First-principles data

With LDA, we obtain for bismuth ruthenium iron oxide (Bi2RuFeO6) (C2/m) (P = 4.5 GPa) a calculated E_gap of 0.00 eV.
With GW (G0W0@PBE), we obtain for indium gallium phosphide (InGa2P3) (P3m1) (-3% axial strain along [0001] at fixed cross-section) a calculated smallest direct gap of 1.782 eV.
Calculations on Cl1 F2 V1 (P4/mmm) (ε_biax = +1% in the (110) plane) with PBE yield an electronic DOS in a window of about ±0.2 eV centered on the Fermi energy of 0.863 states/eV per atom, a mean Fermi velocity ⟨v_F⟩ of 1.631 10⁵ m/s, a spin polarization P close to the Fermi level of 100 %, a maximum local spin moment of 1.809 μB, a total energy per atom referenced to zero strain of 1.937 meV/atom and an average in-plane stress (tensile positive) of 1.268 GPa.
Measurements on O4 Si1 Zr1 (I41/amd) find a volume of 10.90 Å³/atom (diffraction). Calculations on O4 Si1 Zr1 (Pmma) with rigid-ion Morse (force field) yield a V/N of 24.1 Å³/atom.
With MACE-MPA-0 (machine-learned potential), we obtain for Sn2Ge5Si5 (P3m1) (+2% uniaxial strain along [11-20]) a total energy per atom referenced to zero strain of 2.493 meV/atom and a σ (uniaxial, tension positive) of 1.657 GPa.
Calculations on ordered K1.5Na0.5TeO3 (P-3) with optB86b-vdW yield an effective mass of electrons of 1.19 m_e.
Calculations on Mn1 N1 P1 V1 (Cc) (ε_biax = +1.6% in the (001) plane) with LDA yield a total energy per atom referenced to zero strain of 3.947 meV/atom and an average in-plane stress (tensile positive) of 3.742 GPa.
Calculations on intermetallic GaPt7 (Fm-3m) with PBEsol yield a ΔE_f of -0.22 eV per atom.
With GW (G0W0@PBE), we obtain for tetragonal perovskite PbTiO3 ((110)-plane biaxial strain: +1.6%, cell clamped out of plane) a calculated E_gap of 3.60 eV.
Calculations on lanthanum scandium indium oxide (LaScIn2O6) (R32) with PBEsol yield a ΔE_f of -2.42 eV per atom.
As measured, Ba2BiTaO6 (R-3) has a band gap of 3.2 eV (film, 40 nm, optical absorption). With HSE06@PBE, we obtain for barium bismuth tantalum oxide (Ba2BiTaO6) (R-3) a calculated smallest direct gap of 3.788 eV.
With PBE, we obtain for ordered Ge0.25Si0.75O2 (C2/m) (ε_biax = -0.8% in the (001) plane) a calculated E_gap of 4.06 eV.